DFT results

compound; symmetry; case; experiment; theory; remark; volume [Å³ per atom]
Cu2ZnZrS4; Pmn21; -; -; PBEsol; -; 19.4
SnSb3; R-3m; -; -; MS-PBEl; -; 29.0
Sr2Ca2As2Se; I4/mmm; 1 GPa; -; r2SCAN; -; 31.5
Na2LiPSe4; I-4; -; -; HSE06; -; 25.0
ZnSiSbAs; I212121; -; -; HSE06; -; 24.5
MgBeZn2Te4; P3m1; -; -; PBEsol; -; 27.7
RbLiHfF6; P312; -; -; PBEsol; -; 16.9
Y3Co2Pb3; C2/m; -; -; PBEsol; -; 22.7
SnGeSi8; Imm2; -; -; PBEsol; -; 21.5
Lu2IrCo; P4/mmm; 10 GPa; -; PBEsol; -; 16.5
Y2Mn3NiSi4; P-4m2; -; -; r2SCAN; doubtful; 15.8
SmBi2O4Cl; P4/mmm; -; volume = 16.90 Å³/atom (diffraction); SOGGA; -; 16.5
C6H6N4O2; P-1; -; volume = 9.31 Å³/atom (153 K, diffraction); SevenNet-0+D3(BJ) (machine-learned potential); -; 9.3
Pb5Se5O; C2/m; -; -; r2SCAN; -; 28.1
CrAu5; C2/m; -; -; PBEsol; -; 16.8
LiMgLa2Ru2Si4; C222; -; -; SevenNet-l3i5 (machine-learned potential); -; 18.3
Ta2Nb7; C2/m; -; -; HSE12s; -; 17.9
akimotoite (magnesium metasilicate); -; +3% (11-20) biaxial strain; unstrained MgSiO3 (R-3): volume = 8.75 Å³/atom (diffraction); PBEsol; -; 9.2
lithium selenide; Pn-3m; -; Li2Se (Fm-3m): volume = 18.05 Å³/atom (diffraction); PBEsol; doubtful; 27.4
EuMnAlIn2; P4/mmm; -; -; PET-OMat-S (machine-learned potential); -; 23.8
NiIr5; Cmmm; +1% (001) biaxial strain; -; PET-OMAD-S (machine-learned potential); -; 13.7
Y2TiIr3; P4/mmm; -; -; r2SCAN; -; 18.2
Mn2Fe3Ga3; Pmmm; -; -; r2SCAN; -; 13.0
Co3FePdNi3; P4mm; -; -; PBEsol; -; 11.1